According to r2SCAN+rVV10, marcasite FeTe2 (Pnnm) has a formation enthalpy of -0.10 eV atom⁻¹. Measurements on FeTe2 (Pnnm) find a formation enthalpy of -17.2 kcal/mol (298 K). According to rev-vdW-DF2, NCl₅ (R3m) has a formation enthalpy of 0.14 eV atom⁻¹. At the PBE level, Sr₂MgUO₆ (I4/m) shows a net magnetic moment μ of 0.00 μB/atom. According to r2SCAN, AgAu₂Zn (Pmmn) has a formation enthalpy of -0.13 eV atom⁻¹. According to r2SCAN, Nb2VO4 (P-3m1) has a max. atomic moment of 2.09 μB, a magnetic polarization J of 0.00 T and a min(E_non-FM) − E_FM of -257 meV per magnetic atom. At the GW (G₀W₀@r2SCAN) level, WSeBr₄ (I4) shows a calculated band gap E_g of 2.55 eV. According to r2SCAN, CdB₂O₄ (C2/c) has a bulk modulus B_0 of 88 GPa. At the r2SCAN+rVV10 level, CoTeO4 (P-421m) shows a V/N of 11.0 Å3/atom. At the PBE level, LiZrCo₄ (F4̄3m) shows a V/N of 13.0 Å3/atom. At the r2SCAN level, CsNaCu₆S₄ (C2/m) shows a V/N of 18.0 Å3/atom. According to r2SCAN+U, Sc₂WO₅ (C2/c) has a formation enthalpy of -3.16 eV atom⁻¹. At the r2SCAN level, Sr₃Ca₂Al₆ (P6̄m2) shows a V/N of 27.4 Å3/atom. According to PBE, HoTaOs₂ (Fm3̄m) has a shear modulus μ of 92 GPa and an elastic modulus of 240 GPa. At the r2SCAN+U level, CsVP₂O₇ (P2₁/c) shows a shear modulus μ of 43 GPa and an elastic modulus of 106 GPa. According to r2SCAN, Rb₂O (P6̄) has a V/N of 23.9 Å3/atom. In the lab, Rb2O (Fm-3m) shows a volume of 25.52 Å³/atom (diffraction). According to r2SCAN, BaInGa (P6₃/mmc) has a bulk modulus B_0 of 37 GPa. At the r2SCAN+U level, Na3MoO4 (Pmn21) shows a V/N of 15.5 Å3/atom. At the r2SCAN level, Ce₂IrPt₄Si₃ (Ibam) shows a max. atomic moment of 0.85 μB, a magnetic polarization J of 0.00 T, an unsigned degree of spin polarisation at E_F of 0.0 % and a min(E_non-FM) − E_FM of -6 meV per magnetic atom. According to r2SCAN, YOsP (Pnma) has a shear modulus μ of 99 GPa and an elastic modulus of 246 GPa. At the r2SCAN level, ZnSi(OH)₆ (R3) shows a V/N of 7.1 Å3/atom. According to the Hubbard-I limit (on PBEsol, with multiplets scaled as the lanthanides' are), USi (Imma) has a f-ion oxidation state (Hubbard-I) of 3 and a Hubbard-I excitation energy for fⁿ → fⁿ⁺¹ + valence-band hole of 3.1 eV. According to HSE06, Li2NiPtO4 (P2/m) has a formation enthalpy of -1.38 eV atom⁻¹. According to r2SCAN, Mn₂VAl (Fm3̄m) has a max. atomic moment of 3.29 μB, a magnetic polarization J of 0.88 T and an unsigned degree of spin polarisation at E_F of 12 %. In the lab, it shows an ordered moment of 1.5 μB (for Mn, give or take 0.3, by neutron diffraction) and a saturation moment per atom of 0.485 μB (L21, 5 K). At the r2SCAN level, Ti₃Fe₃Ge₂Si (P6̄2m) shows a bulk modulus B_0 of 149 GPa. At the r2SCAN+U ΔSCF, scaled to measurement level, Lu₂GaAlO₆ (P2₁/c) shows a lowest Eu²⁺ 4f–5d absorption energy of 3.07 eV and a 5d → 4f emission energy E_em of Eu²⁺ of 2.36 eV. At the r2SCAN level, CaPtSi (P2₁3) shows a net magnetic moment μ of 0.00 μB/atom. At the PBE level, Ni(OH)₃ (R3) (compare: mixture) shows a V_atom (PBE) of 7.14 Å3/atom, an energy of formation calculated with the PBE functional of -0.876 eV atom⁻¹ and a maximum atomic magnetic moment (PBE) of 1.14 μB. In the lab, Ni(OH)3 (phase not stated) shows a formation enthalpy of -669 kJ/mol (298 K). According to r2SCAN+rVV10, NbSeCl (P2₁/m) has a mass density of 5.13 g/cc, an atomization energy per atom of 4.87 eV atom⁻¹ and a N(E_F) of 0.494 per eV per atom. At the r2SCAN level, TlUO₃Cl (P2₁/m) shows a net magnetic moment μ of 0.00 μB/atom. According to r2SCAN+rVV10, Pt3GeBi5 (P31m) has a formation enthalpy of -0.22 eV atom⁻¹. According to vdW-DF3-opt2, LaLuSe₃ (Cmcm) has a mass density of 6.97 g/cc and an energy relative to competing phases of -15 meV per atom. At the r2SCAN+rVV10 level, K₃Cu₃P₂ (R3̄m) shows a net magnetic moment μ of 0.00 μB/atom.